Calculated properties

We ran r²SCAN+SOC on a Pt-on-Mo substitution (Pt$_{Mo}$) (10-fold site) in MoAl$_4$ in No. 8 (1 in 6) (remark: doubtful: it includes the strain energy of another functional's geometry) and found that its substitution energy E$_{sub}$ is -0.87 eV. When the (110) face of Ru$_2$Al$_3$ in No. 139 (4.3 Å film) is calculated with DFT-r2SCAN, the surface energy σ is 2.31 J/m². We ran DFT-PBEsol on the (11-20) face of RbNaTeBr$_6$ in No. 149 (3.7 Å film) and found that its workfunction is 5.95 eV. When a neutral vacancy on the Se sublattice (V$_{Se}$) (site 2 of 2) in Ge$_8$SSe$_2$Te$_5$ in No. 1 (48-atom cell, from the pure elements) is calculated with DFT-PBEsol, the E$_f$ is 2.40 eV. When a Cu-on-Rh substitution (Cu$_{Rh}$) (14-fold site) in Rh$_3$NiAl$_4$ in No. 123 (1 in 12) is calculated with PET-OMat-S (machine-learned potential), the substitution energy E$_{sub}$ is 1.79 eV. When Ir$_8$Rh$_2$Co in No. 12 is calculated with DFT-PBEsol (remark: without LO-TO splitting), the highest optical phonon frequency at Γ is 225 cm-1. When a Se-on-Bi substitution (Se$_{Bi}$) in Bi$_2$Si$_3$O$_9$ in No. 176 (1 in 4) is calculated with r²SCAN+D4, the substitution energy E$_{sub}$ is 5.41 eV. We ran DFT-PBEsol on the (11-20) surface of Co3Ni in R-3m (7.3 Å film) and found that its net magnetization is 1.45 μB per atom. We ran DFT-r2SCAN on a neutral Hg interstitial (Hg$_{i}$) in MgHg$_3$Se$_2$Te$_2$ in No. 35 (32-atom cell) and found that its largest host-atom relaxation distance is 0.817 Å. When Rh$_6$CuAg$_7$ in No. 38 is calculated with DFT-r2SCAN, the average distance from Ag to its 12 nearest neighbors is 2.832 Å. When B8 baria is calculated with DFT-r2SCAN, the heat of formation is -2.75 eV per atom. As measured, BaO (Fm-3m) has a formation enthalpy of -548 kJ/mol (quoted experimental value). When a Ta-on-Ti substitution (Ta$_{Ti}$) (3-fold site) in Ti$_8$C$_5$ in No. 166 (1 in 16) is calculated with MS-B86bl, the DOS within ~0.4 eV of E$_F$ is 0.436 states/eV per atom.